Within DFT (LDA), tetragonal intermetallic PdPb2 (I4/mcm, No. 140) is found to have a mean density of states in a window of roughly ±0.2 eV centred on EF of 0.519 states/eV per atom.
Within DFT (LDA), monoclinic Y3In3AlGaN8 (Cm, No. 8) (remark: doubtful) is found to have a directionally averaged hole effective mass (harmonic mean) of 0.888 m_e.
orthorhombic ordered InAlAs0.75P0.25Bi (Imm2, No. 44) was studied in DFT-PBEsol, where its volume per atom equals 29.4 Å^3/atom.
Neutral V_Si (site 2 of 2) in monoclinic ordered Sn0.25Ge0.25Si0.5O2 (Pm, No. 6) (48-atom cell) was studied in DFT-r2SCAN, where its mean radial shift ⟨Δr⟩ of the defect's first neighbours (negative if inward) equals 0.197 Å and its largest atomic shift in the host crystal equals 0.323 Å.
An atomically thin sheet of W3SeS5 was studied in rev-vdW-DF2 (remark: doubtful), where its ionization energy equals 5.93 eV.
the (100) tetragonal BPS4 surface (I-4, No. 82) (13.2 Å film) was studied in PW91, where its electron affinity equals 3.48 eV.
Within PBEsol0, an atomically thin sheet of BiSc3Se2S4 (remark: doubtful) is found to have an ionization energy of 7.63 eV.
Within DFT-PBE, the (10-10) hexagonal intermetallic ZrNiAl surface (P-62m, No. 189) (17.9 Å film) is found to have a surface energy σ of 2.09 J/m2.
Neutral V_Pd in orthorhombic strontium palladium oxide (Sr2PdO3) (Immm, No. 71) (under +3.6% of biaxial strain in the (001) plane, 30-atom cell) was studied in vdW-DF (remark: doubtful), where its total magnetic moment per cell equals 2 μB and its max. atomic spin moment ms equals 0.272 μB.
Within DFT-HSE06, the (11-20) surface of CsRbTiF6 (P3m1) (6.0 Å film) is found to have a computed electronic band gap of 7.17 eV.
P_N (site 3 of 4) in monoclinic ordered Al0.5In0.5N (Cm, No. 8) (1 in 16) was studied in r2SCAN+D3(BJ) (remark: doubtful: it includes the strain energy of another functional's geometry), where its energy of substitution equals 2.30 eV.
Neutral V_Hg in rhombohedral ordered Mg0.5Hg0.5S (R3m, No. 160) (28-atom cell) was studied in DFT-PBEsol (remark: doubtful: the moment doesn't fit the electron count, so bands are partly filled on this k-mesh), where its total magnetic moment per cell equals 0.654 μB and its max. atomic spin moment ms equals 0.127 μB.
A neutral Bi-on-Ni antisite (next to 3 Au, 3 Bi, 2 In and 3 Ni) in Ni2AuInBi (P3m1) (30-atom cell) was studied in DFT-PBEsol, where its mean density of states in a window of roughly ±0.4 eV centred on EF equals 0.460 states/eV per atom.
Within DFT-PBE, CdZn3O4 (Amm2) is found to have a volume per atom of 14.1 Å^3/atom.
Within PET-OMat-S (machine-learned potential), neutral V_S in trigonal ordered MoS0.5Se1.5 (P3m1, No. 156) (24-atom cell, from the pure elements) (remark: doubtful: it includes the strain energy of another functional's geometry) is found to have an E_f of 3.00 eV.
monoclinic PbGeO3 (C2/m, No. 12) was studied in DFT-PBEsol, where its lattice parameter along the a axis equals 13.51 Å, its lattice constant b equals 3.041 Å and its c lattice constant equals 7.413 Å.
Within LAK, the (001) tetragonal Li4NF surface (I41/a, No. 88) (9.8 Å film) (remark: doubtful: it includes the strain energy of another functional's geometry) is found to have a surface energy σ of 0.83 J/m2.
The (10-10) facet of trigonal indium gallium aluminum nitride (In2GaAl3N6) (P31m, No. 157) (9.9 Å film) was studied in MACE-MPA-0+D3(BJ) (machine-learned potential), where its surface energy σ equals 1.84 J/m2.
Within MACE-MPA-0 (machine-learned potential), tetragonal intermetallic WNi (P4/mmm, No. 123) is found to have a formation energy per atom of 0.06 eV/atom.
orthorhombic intermetallic Ni2CuSn (Cmcm, No. 63) was studied in MACE-MPA-0 (machine-learned potential), where its arithmetic mean of the Voigt and Reuss shear moduli equals 54.12 GPa and its polycrystalline Young's modulus (Hill) equals 144.4 GPa.
Within DFT-PBE, neutral Nb_Zr (site 2 of 2) in rhombohedral zirconium niobium carbide (Zr3NbC4) (R-3m, No. 166) (32-atom cell, from the pure elements) is found to have an E_f of 0.47 eV.
A neutral O vacancy (next to 3 Rh and 1 Zn) in MgZnRh4O8 (F-43m) (28-atom cell) was studied in DFT-PBE, where its mean radial shift ⟨Δr⟩ of the defect's first neighbours (negative if inward) equals -0.178 Å and its largest atomic shift in the host crystal equals 0.406 Å.
Within DFT (LDA), the (010) monoclinic Li2TaSbN4 surface (C2/m, No. 12) (4.6 Å film) is found to have an average nearest-neighbor distance of 2.022 Å, a slab thickness between the outermost nuclei of 3.127 Å and a shortest interatomic distance of 1.960 Å.
Within DFT-PBE, LiGeSiN3 (Cm) is found to have an average distance between Li and its 4 nearest neighbours of 2.150 Å.
Within DFT-r2SCAN, rhombohedral strontium zirconium oxide (SrZrO2) (R3m, No. 160) is found to have a me* of 1.04 m_e.
Within PET-OMat-S (machine-learned potential), tetragonal cobalt nickel ruthenium silicide (Co2NiRuSi8) (I4/mmm, No. 139) is found to have a formation energy per atom of -0.39 eV/atom.
The (0001) surface of β-Ge3N4 (P63/m) (7.7 Å film) was studied in PW91, where its ionization energy equals 5.82 eV.
Within GLLB-SC, the (010) orthorhombic MgSiAs2 surface (Pna21, No. 33) (8.4 Å film) is found to have a computed electronic band gap of 2.43 eV. Experimentally, bulk MgSiAs2 (I-42d) has a band gap of 1.83 eV.
Neutral V_Se (next to 3 Ge and 3 Sb) in rhombohedral GeBiSbSe4 (R3m, No. 160) (28-atom cell) was studied in HSE06@PBE (remark: doubtful: the step to a band edge, which was taken from another method's bands, may not hold here), where its computed energy of the lowest unoccupied state relative to the highest occupied state equals 0.000 eV.
Within DFT-PBE, neutral V_Ge (next to 4 Si) in trigonal SnSi2Ge3 (P3m1, No. 156) (24-atom cell) is found to have a mean density of states in a window of roughly ±0.4 eV centred on EF of 0.234 states/eV per atom.
The (110) surface of MoReS2Te2 (Imm2) (15.1 Å film) was studied in DFT-PBEsol, where its mean density of states in a window of roughly ±0.2 eV centred on EF equals 0.307 states/eV per atom.
Within DFT (LDA), Mo_W in trigonal tantalum tungsten nitride (TaWN2) (P3m1, No. 156) (25% Mo) (remark: doubtful) is found to have a c lattice constant of 6.083 Å.